* NiAs-type IrSn, +1.6% biaxial strain in the (0001) plane, other dimensions held: PBE density of states within about 0.2 eV of the Fermi energy 0.447 states/eV per atom, average Fermi velocity 7.077 10⁵ m/s, E(ε) − E(0) 9.685 meV atom⁻¹, ⟨σ∥⟩ (tension positive) 4.805 GPa
* NbTa2VC4 (space group P4/mmm, no. 123), on the lattice of HfTa2VC4: PBE density of states within about 0.2 eV of the Fermi energy 0.477 states/eV per atom
* NbWC (space group P4/nmm, no. 129): PBE density of states within about 0.2 eV of the Fermi energy 0.469 states/eV per atom
* rock salt scandium monosulfide (space group Fm-3m, no. 225), +2.25% uniaxial strain along [110]: PBEsol density of states within about 0.2 eV of the Fermi energy 0.505 states/eV per atom, average Fermi velocity 7.391 10⁵ m/s, free-carrier plasma energy averaged over all directions 6.667 eV, direction-averaged resistivity scaling figure of merit (ρ0λ) 8.710 10⁻¹⁶ Ω m², E(ε) − E(0) 3.351 meV atom⁻¹, uniaxial stress σ (positive in tension) 2.678 GPa
* D022 vanadium trialuminide, at 3 GPa: LDA (remark: doubtful) density of states within about 0.2 eV of the Fermi energy 0.195 states/eV per atom
* Ru3Pt (space group P-6m2, no. 187): PBEsol density of states within about 0.2 eV of the Fermi energy 0.800 states/eV per atom, average Fermi velocity 5.078 10⁵ m/s, free-carrier plasma energy averaged over all directions 6.797 eV, Drude ħω_p (ab-plane component) 7.531 eV, intraband plasma frequency ωp (E ∥ c) 5.017 eV, direction-averaged resistivity scaling figure of merit (ρ0λ) 6.299 10⁻¹⁶ Ω m²
* MoPt2 (space group Immm, no. 71): WC density of states within about 0.2 eV of the Fermi energy 0.622 states/eV per atom, average Fermi velocity 5.262 10⁵ m/s
* HfTiN2 (space group R-3m): SCAN density of states within about 0.2 eV of the Fermi energy 0.389 states/eV per atom, average Fermi velocity 6.553 10⁵ m/s
* BaSn5 (space group P6/mmm, no. 191): r2SCAN density of states within about 0.2 eV of the Fermi energy 0.474 states/eV per atom
* gray tin (tin), at 2 GPa: r2SCAN+rVV10 density of states within about 0.2 eV of the Fermi energy 0.017 states/eV per atom
* hcp cadmium (space group P63/mmc, no. 194): PBE density of states within about 0.2 eV of the Fermi energy 0.281 states/eV per atom, average Fermi velocity 12.36 10⁵ m/s
* Ti2CS (space group P63/mmc, no. 194): PBE density of states within about 0.2 eV of the Fermi energy 0.244 states/eV per atom
* W2Nb (space group P-3m1, no. 164), on the lattice of W2Mo: PBEsol density of states within about 0.2 eV of the Fermi energy 0.436 states/eV per atom, average Fermi velocity 8.335 10⁵ m/s, free-carrier plasma energy averaged over all directions 8.169 eV, Drude ħω_p (ab-plane component) 8.201 eV, intraband plasma frequency ωp (E ∥ c) 8.105 eV, direction-averaged resistivity scaling figure of merit (ρ0λ) 7.487 10⁻¹⁶ Ω m²
* Hf2TaC3 (space group P-3m1, no. 164): PBE density of states within about 0.2 eV of the Fermi energy 0.232 states/eV per atom
* TiNbCN (space group I41md): PBEsol density of states within about 0.2 eV of the Fermi energy 0.343 states/eV per atom, G_Hill 204.0 GPa, Young's modulus (Voigt–Reuss–Hill average) 499.4 GPa, single-crystal elastic constant C11 678.0 GPa, single-crystal elastic constant C12 128.3 GPa, single-crystal elastic constant C13 122.7 GPa; vs observed: TiNbCN (alloy, Fm-3m): Young's modulus 460 GPa (sound velocity)
* WNbMo2 (space group P2/m), on the lattice of TaNbMo2: PBEsol density of states within about 0.2 eV of the Fermi energy 0.464 states/eV per atom, average Fermi velocity 7.262 10⁵ m/s, free-carrier plasma energy averaged over all directions 7.108 eV, direction-averaged resistivity scaling figure of merit (ρ0λ) 8.752 10⁻¹⁶ Ω m²
* C15 CaIr2 (space group Fd-3m, no. 227), on the lattice of YIr2: LDA density of states within about 0.2 eV of the Fermi energy 0.967 states/eV per atom
* Ag2InGa (space group P4/mmm), on the lattice of Ag2InSn: r2SCAN density of states within about 0.2 eV of the Fermi energy 0.344 states/eV per atom, average Fermi velocity 11.75 10⁵ m/s, free-carrier plasma energy averaged over all directions 8.528 eV, Drude ħω_p (ab-plane component) 8.724 eV, intraband plasma frequency ωp (E ∥ c) 8.122 eV, direction-averaged resistivity scaling figure of merit (ρ0λ) 9.018 10⁻¹⁶ Ω m²
* strontium disilicide (space group I41/amd, no. 141), on the lattice of LaSi2: PBE density of states within about 0.2 eV of the Fermi energy 0.271 states/eV per atom
* rock salt tantalum carbide, at 5 GPa: PBE density of states within about 0.2 eV of the Fermi energy 0.306 states/eV per atom, average Fermi velocity 9.760 10⁵ m/s
* PtCoO2 (space group R-3m, no. 166): TPSS density of states within about 0.2 eV of the Fermi energy 0.163 states/eV per atom, average Fermi velocity 6.455 10⁵ m/s
* Ta2Si (space group I4/mcm), at 12 GPa: WC density of states within about 0.2 eV of the Fermi energy 0.534 states/eV per atom
* cubic zirconium carbide: r2SCAN density of states within about 0.2 eV of the Fermi energy 0.134 states/eV per atom, free-carrier plasma energy averaged over all directions 3.208 eV, direction-averaged resistivity scaling figure of merit (ρ0λ) 32.41 10⁻¹⁶ Ω m²
* hexagonal close-packed lutetium, -2% uniaxial strain along [0001]: PBE+SOC density of states within about 0.2 eV of the Fermi energy 1.521 states/eV per atom, average Fermi velocity 3.389 10⁵ m/s